DFT results

crystal	symmetry	experiment	theory	remark	formation enthalpy [eV atom⁻¹]
PbSrZr2O6	Cmmm	-	r²SCAN	-	-3.19
hexagonal VWS4	P-6m2	-	WC	doubtful: it includes the strain energy of another functional's geometry	-1.10
GeSi11	C222	-	LDA	doubtful: it includes the strain energy of another functional's geometry	0.22
dicopper tin trisulfide (Cu$_2$SnS$_3$)	Cc	formation enthalpy -263.8 kJ/mol (powder, measured enthalpy of 2CuS + SnS reaction)	MACE-MPA-0 (machine-learned potential)	-	-0.34
Nb$_2$MoSi$_6$	Immm	-	PET-OMat-S (machine-learned potential)	-	-0.45
Ag$_4$Br$_3$Cl	Pm$\bar{3}$m	-	MS2	doubtful: it includes the strain energy of another functional's geometry	-0.30
ordered AlTe$_{0.25}$Se$_{0.25}$S$_{0.5}$	P3m1	-	PET-OMAD-S+D3(BJ) (machine-learned potential)	-	-0.60
Cu$_5$In$_4$Sn	Cm	-	rSCAN	doubtful: it includes the strain energy of another functional's geometry	0.09
MgZnO$_2$	P3m1	-	r2SCAN+D4	doubtful: it includes the strain energy of another functional's geometry	-2.32
Ti6IrAu	Pm-3	-	PBE	doubtful: it includes the strain energy of another functional's geometry	-0.47
K$_2$SnGeBr$_6$	Pm	-	PET-MAD-S 1.6 (machine-learned potential)	-	-1.35
yttrium niobate (YNbO$_4$)	P$\bar{4}$m2	-	PBEsol	doubtful: it includes the strain energy of another functional's geometry	-3.05
YScNi$_2$Ga$_{10}$	Pmmm	-	optB88-vdW	-	-0.42
VSi$_5$C$_6$	P3m1	-	RPBE	doubtful: it includes the strain energy of another functional's geometry	-0.12
Sc4In3N7	C2/m	-	PBEsol	doubtful: it includes the strain energy of another functional's geometry	-1.09
MgZn2O3	C2	-	PBEsol	-	-1.89
PdIn3	Pm-3m	-	PBEsol	-	-0.10
Li$_2$NiCuO$_4$	I$\bar{4}$m2	-	PBEsol	-	-1.27
WMoGe2Si2	P4mm	-	LAK	doubtful: it includes the strain energy of another functional's geometry	-0.07
SiGe$_5$N$_8$	Pm	-	PBE	-	-0.20
WMoO$_6$	P4/mmm	-	PBEsol	-	-2.04
W$_3$MoSe$_2$Te$_6$	Pm	-	r²SCAN	doubtful: it includes the strain energy of another functional's geometry	-0.24
Cd$_2$AsCl	P3m1	-	LDA	doubtful: it includes the strain energy of another functional's geometry	-0.35
CaLiBi	P4/nmm	-	RPBE+D3	-	-0.87